Ag2La (P6/mmm) | PET-OMat-S (machine-learned potential) | volume 24.9 Å³/atom
Ta4MoWCo2 (P4/mmm), 1 + 1 superlattice | DFT-LDA | net magnetic moment 0.18 μB/atom
Sb2SeTe2, 2D slab, 2L, θ = 180°, Te atop Se | PBE+D3(BJ) (remark: doubtful) | electron affinity 4.96 eV
TaInSeS (Pmm2), 3 + 3 superlattice | GGA-PBEsol | mean distance from Se to its 3 nearest neighbours 2.568 Å
GaInSeTe, 2D slab, 2L, parallel, top-layer Se over bottom-layer Te | HSE06@PBE (remark: doubtful) | electron affinity 4.24 eV
Sn2Cu2CeLa (P-3m1), 1/1 SL | GGA-PBE | largest spin moment on one atom 0.661 μB
AgNaO (Pmmm), 1/1 SL | DFT-LDA | volume 14.5 Å³/atom; vs experiment: AgNaO (I-4m2): volume 17.37 Å³/atom (diffraction)
palladium dichloride (C2/c) | PBE+rVV10L (remark: doubtful: it includes the strain energy of another functional's geometry) | formation energy -0.53 eV/atom; vs experiment: PdCl2 (phase not stated): formation enthalpy -171.5 kJ/mol (298 K)
tantalum(IV) sulfide, 2D slab | r2SCAN+D3(BJ) | lattice constant a 3.374 Å | mean distance to the nearest neighbour 2.468 Å | height between the outermost atoms 3.031 Å
ordered LaBr1.5Cl1.5 (P-6), 1/1 SL | r2SCAN meta-GGA (remark: doubtful) | hole mass (harmonic mean over directions) 1.104 m_e
molybdenum ditelluride, 2D slab, 2L, parallel orientation, Te eclipsing Te | r2SCAN meta-GGA | ionization energy 4.98 eV
SnSSe (I212121) | GGA-PBE | mean electron effective mass 0.33 m_e